Crystal	Space group	Case	measured	Theory	Remark	Result
LiVCoGe	F-43m, No. 216	double counting: fixed, bands: pbesol, kelvin: 600	-	PBEsol+DMFT at 600 K with a fixed double counting, paramagnetic	-	paramagnetic DMFT band gap 0.0 eV; m*/m_DFT from DMFT 1.88; γ_DMFT per f.u. 40.4 mJ/(mol K²); maximum persistent local magnetic moment along one axis in the paramagnetic state (DMFT) 1.16 μB; largest equal-time local moment ⟨m_z²⟩^(1/2) from dynamical mean-field theory (DMFT) 2.18 μB
Cu3V4O12	Im-3	-	-	r2SCAN	-	shear modulus 127 GPa; modulus of elasticity in tension 325 GPa
Bi₂RuO₅	P2₁/c, No. 14	-	-	r2SCAN+rVV10	-	density ρ 9.73 g/cm3; decomposition energy ΔEd (compound minus competing phases) 50 meV per atom; cohesive energy Ec 4.51 eV atom⁻¹; D(EF) 0.20 per eV per atom
Ti24CrAl7	P-6m2	-	-	r2SCAN	-	cell volume per atom 16.6 Å³ per atom
Th₅Co₉Si₁₁	I-4, No. 82	double counting: fixed, bands: r2scan, kelvin: 600	-	r2SCAN+DMFT at 600 K with a fixed double counting, paramagnetic	-	paramagnetic DMFT band gap 0.0 eV; maximum persistent local magnetic moment along one axis in the paramagnetic state (DMFT) 0.38 μB; largest equal-time local moment ⟨m_z²⟩^(1/2) from dynamical mean-field theory (DMFT) 1.37 μB
Eu₃Cu₂Se₄	R-3m, No. 166	-	-	HSE06	-	formation energy per atom -1.57 eV atom⁻¹
HfTiSe₃	Pnma, No. 62	spin polarization neglected	-	r2SCAN+rVV10	-	cell volume per atom 21.3 Å³ per atom
Sr₅V₆O₁₈	Pc, No. 7	-	-	r2SCAN	-	calculated smallest direct gap 0.41 eV; calculated energy gap including spin-orbit interaction 0.41 eV
CaMgAg2Bi2	P21/m	-	-	r2SCAN+rVV10	-	formation energy per atom -0.36 eV atom⁻¹
ZrCrGe2	Pbam	no spin	-	r2SCAN	-	density ρ 7.58 g/cm3; cohesive energy Ec 4.65 eV atom⁻¹; D(EF) 0.509 per eV per atom
Mn₂HfSe₄	P-3m1, No. 164	-	-	r2SCAN+rVV10	-	density ρ 5.82 g/cm3; decomposition energy ΔEd (compound minus competing phases) 93 meV per atom; cohesive energy Ec 4.59 eV atom⁻¹
Ba₄Sc₂Cr₄HfV₂As₂O₈	P4/mmm, No. 123	-	-	r2SCAN	-	B0 101 GPa
MgNiGe₃As₄	P-1, No. 2	-	-	r2SCAN+rVV10	-	formation energy per atom -0.17 eV atom⁻¹
AlTaWO7	P-1	-	-	r2SCAN+rVV10	-	net magnetic moment μ 0.00 μB/atom
HgCdO₂	Pmma, No. 51	-	-	HSE06	-	calculated Eg 0.00 eV
cubic perovskite RbVF₃	-	-	-	r2SCAN+U	-	net magnetic moment μ 0.00 μB/atom
BaCr2Te4	R-3m	-	-	r2SCAN	the magnetic order is undecided	maximum local magnetic moment 3.32 μB; magnetisation μ0M 0.33 T; absolute spin polarisation at the Fermi level 97 %; energy by which FM order is favored over the best competing order 1 meV per magnetic atom
Y2VTe5	C2	-	-	r2SCAN+rVV10	the magnetic order is undecided	net magnetic moment μ 0.38 μB/atom
Pb3YBiSe3	Pm-3m	-	-	r2SCAN+rVV10	-	formation energy per atom -0.75 eV atom⁻¹
Y₃CoFe₃O₁₀	C2/m, No. 12	-	-	r2SCAN	-	B0 162 GPa
NiAs-type iron(II) sulfide	-	-	volume = 14.47 Å³/atom (diffraction)	r2SCAN+rVV10	-	cell volume per atom 14.4 Å³ per atom
CaVO₃	P4mm, No. 99	-	-	HSE06	-	net magnetic moment μ 0.00 μB/atom
AgNiO₃	Cmmm, No. 65	(130) slab	-	r2SCAN	-	γ_surf 1.40 J/m2
TiCo5Bi	P4/mmm	-	-	r2SCAN	-	density ρ 8.75 g/cm3; decomposition energy ΔEd (compound minus competing phases) 188 meV per atom; cohesive energy Ec 4.30 eV atom⁻¹; D(EF) 0.68 per eV per atom